Compound & Space group & Case & lab value & Method & Remark & Result \\
\hline
VSi3C4 & P3m1 & - & - & MACE-MPA-0 (machine-learned potential) & - & volume 11 Å³/atom \\
TiSnO4 & I-4m2 & (100) surface, 7.8 Å film & - & GGA-PBE & - & surface formation energy 0.6 J/m^2 \\
Br$_2$GeLa$_2$ & R$\bar{3}$m, No. 166 & 2D sheet, 1L nanosheet & - & r2SCAN+D3(BJ) & - & IP 4.9 eV \\
Al5PAs3Sb & R3m & neutral Al vacancy (next to 4 As), 40-atom cell & - & DFT-LDA & - & average nearest-neighbor outward relaxation at the defect site -0.223 Å; maximum host-atom displacement 0.250 Å \\
CdMgO$_6$Zn$_4$ & C2, No. 5 & - & - & SevenNet-0+D3(BJ) (machine-learned potential) & - & modulus of rigidity (Hill average) 33.13 GPa; Young's modulus (Voigt–Reuss–Hill average) 91.39 GPa; Γ-point frequency of the computational cell's topmost phonon branch 533.6 1/cm; alloy formation enthalpy from the C2 parent compounds MgZn$_5$O$_6$ and MgCd$_5$O$_6$ 7.223 meV per atom \\
Mg2Hf2ZrTiO10 & Cm & - & - & r2SCAN meta-GGA & doubtful & m$_e$* 5.66 m₀ \\
CuO$_6$V$_2$ (100) & P$\bar{1}$, No. 2 & 6.9 Å slab & - & GGA-PBEsol & - & mean nearest-neighbor separation 1.708 Å; slab thickness d between the centres of the outermost atoms 5.578 Å; shortest interatomic distance d$_{min}$ 1.657 Å \\
Al$_5$As$_4$GaP$_2$ & Cm, No. 8 & neutral aluminum vacancy (site 2 of 3), 36-atom host supercell & - & r2SCAN meta-GGA & doubtful: the moment doesn't fit the electron count, so bands are partly filled on this k-mesh & net μ$_{spin}$ per cell 2.408 μB; maximum site-projected spin moment 0.236 μB \\
GeLi$_4$O$_4$ & Cmcm, No. 63 & aluminum substitutional on germanium, 1 out of 4 & - & revTPSS & - & calculated width of the largest electronic gap close to E$_F$ 4.171 eV; calculated HOMO-LUMO energy gap ΔE$_{HL}$ 0.000 eV \\
2H-AlP & - & - & - & AM05 & - & volume 21 Å³/atom \\
ILiO$_4$ & I4$_1$/a, No. 88 & 2D sheet, 4L & - & r2SCAN+D4 & - & CBM depth below vacuum 6.6 eV \\
Hf$_2$S$_4$Se$_4$SnTi & Cm, No. 8 & - & - & DFT-LDA & - & density of states N(E) averaged over approximately E$_F$ ± 0.4 eV 0.191 states/eV per atom \\
PdSi$_2$Ti & P2$_1$/m, No. 11 & - & - & PET-OMAD-S (machine-learned potential) & doubtful: it relaxed to a cell whose proportions differ from the given one's by over 8% & formation enthalpy -0.5 eV per atom \\
ordered Al$_{0.75}$In$_{0.25}$As$_{0.25}$Sb$_{0.75}$ & R3m, No. 160 & - & - & GGA-PBEsol & - & bulk elastic modulus 54 GPa \\
C$_6$MoSi$_2$Ti$_3$ & C2, No. 5 & neutral carbon vacancy (site 1 of 3), 36-atom host supercell & - & r2SCAN+SOC & - & density of states N(E) averaged over approximately E$_F$ ± 0.4 eV 0.448 states/eV per atom \\
calcite-type InBO3 & R-3c & - & band gap 5.4 eV (powder) & HSE06@PBE & - & calculated width of the largest electronic gap close to E$_F$ 4.315 eV; calculated HOMO-LUMO energy gap ΔE$_{HL}$ 4.315 eV \\
ordered Mg$_{0.5}$Zn$_{0.5}$VF$_5$ & C2, No. 5 & - & - & GGA-PBEsol & - & maximum site-projected spin moment 1.811 μB; alloy formation enthalpy from the C2/c parent compounds MgVF$_5$ and ZnVF$_5$ -0.354 meV per atom \\
ordered Cd$_{0.5}$Zn$_{0.5}$O (11$\bar{2}$0) & P3m1, No. 156 & 10.1 Å slab & - & GGA-PBEsol & - & mean nearest-neighbor separation 1.987 Å; slab thickness d between the centres of the outermost atoms 8.928 Å; shortest interatomic distance d$_{min}$ 1.867 Å \\
Bi$_3$SbTe$_6$ & Pm, No. 6 & 2D sheet, 1L nanosheet & - & PBE+D3(BJ) & - & CBM depth below vacuum 4.3 eV \\
TiTaSiGe & Pmmn & (100) surface, 3.6 Å film & - & r2SCAN meta-GGA & - & density of states N(E) averaged over approximately E$_F$ ± 0.2 eV 0.713 states/eV per atom \\
As$_2$S$_3$ & Pnma, No. 62 & - & - & PBE+D3(BJ) & doubtful & directionally averaged hole effective mass (harmonic mean) 0.837 m₀ \\
ordered InAs$_{0.25}$Sb$_{0.75}$ & R3m, No. 160 & neutral antimony vacancy (site 3 of 3), relative to the pure elements, supercell of 32 atoms & - & GGA-PBE & - & defect formation energy 2.0 eV \\
GeSiO4 & P2/c & (001) surface, 9.3 Å film & - & GGA-PBEsol & - & IP 7.4 eV \\
Heusler Au$_2$InLu & - & - & - & r2SCAN meta-GGA & - & formation enthalpy -0.7 eV per atom \\